First-principles data

Calculations on Sn₆Ge₇Pb₃ [Pm, No. 6] with PET-OMAD-S (machine-learned potential) yield a V/N of 30.4 Å3/atom.
With Stillinger-Weber (force field), we obtain for Cd₃ZnSSe₃ [P3m1, No. 156] (-0.75% uniaxial strain along [1-100]) a V/N of 25.4 Å3/atom.
With r2SCAN, we obtain for CrFePt₆ [P4/mmm, No. 123] (+1.6% biaxial strain in the (110) plane) a V/N of 15.0 Å3/atom.
With PBEsol, we obtain for Ti₃Co₂Si₃ [Cmcm, No. 63] a V/N of 13.3 Å3/atom.
With PBEsol, we obtain for H₃GaNF₃ [Aem2, No. 39] (+2.25% biaxial strain in the (010) plane) a V/N of 9.2 Å3/atom. Experiment gives unstrained H3GaNF3 (Aem2) a volume of 9.14 Å³/atom (diffraction).
With PBEsol, we obtain for PuSn₃ [Pm3̄m, No. 221] (remark: not the ground state) a V/N of 24.2 Å3/atom. In the lab, PuSn3 (Pm-3m) shows a volume of 24.81 Å³/atom (diffraction).
With PBEsol, we obtain for Mn₃SnN [Cmcm, No. 63] a V/N of 12.1 Å3/atom.
With PBEsol, we obtain for Mn₄Hg₂S₅Se [P3m1, No. 156] a V/N of 23.1 Å3/atom.
Calculations on CdSnAsP [C2] (C2 order with 67% unlike pairs) with PBEsol yield a V/N of 26.5 Å3/atom.
With MS-B86bl, we obtain for Hg₂PoTe [P4/mmm, No. 123] a V/N of 28.7 Å3/atom.
With r2SCAN, we obtain for Ba₃SrTaNbO₉ [P3m1, No. 156] (+1% biaxial strain in the (0001) plane) a V/N of 15.8 Å3/atom.
Calculations on CuCN2 [P63/mmc] with r2SCAN-L yield a V/N of 10.2 Å3/atom. In the lab, CuCN2 (Cmcm) shows a volume of 10.86 Å³/atom (diffraction).
With PET-OMAD-S (machine-learned potential), we obtain for InGa2BP4 [Amm2] a V/N of 19.0 Å3/atom.
With PET-OMat-S (machine-learned potential), we obtain for In2TeS [Ima2] (-1.2% biaxial strain in the (001) plane) a V/N of 30.2 Å3/atom.
With LDA, we obtain for rock-salt PuSb a V/N of 28.2 Å3/atom. In experiments on it, the volume is 30.15 Å³/atom (diffraction).
Calculations on Sc₃Pd₂Hg [P4/mmm, No. 123] with r2SCAN yield a V/N of 19.0 Å3/atom.
With r2SCAN, we obtain for CdO [Fm3̄m, No. 225] (+0.8% biaxial strain in the (001) plane) a V/N of 13.3 Å3/atom. When unstrained CdO (Fm-3m) is measured, the volume is 12.94 Å³/atom (diffraction).
Calculations on TiPd₂CoSi₄ [Pm, No. 6] with r2SCAN yield a V/N of 13.9 Å3/atom.
With OFR2, we obtain for SnCdTeSe [P4/mmm, No. 123] (at 2 GPa) a V/N of 25.9 Å3/atom.
Calculations on C₂H₁₈CdN₂O₁₂S₂ [P1̄, No. 2] (-0.8% biaxial strain in the (001) plane) with HSE06+D3 yield a V/N of 8.7 Å3/atom. Experimentally, unstrained C2H18CdN2O12S2 (P-1) has a volume of 9.09 Å³/atom (293 K, diffraction).
With r2SCAN+D3(BJ), we obtain for C₁₈H₁₂Br₄ [P1̄, No. 2] (at 2 GPa) a V/N of 11.1 Å3/atom.
With PBEsol+U, we obtain for TiO₂ [P6₃/mmc, No. 194] (at 8 GPa) a V/N of 23.1 Å3/atom. Measurements on TiO2 (P42/mnm) at ambient pressure find a volume of 10.41 Å³/atom (diffraction).
With r2SCAN+rVV10, we obtain for LaGa2 [Fd-3m] a V/N of 21.3 Å3/atom. When LaGa2 (P6/mmm) is measured, the volume is 23.71 Å³/atom (diffraction).
With MACE-MPA-0 (machine-learned potential), we obtain for Ni₃Si [Fm3̄m, No. 225] a V/N of 10.8 Å3/atom.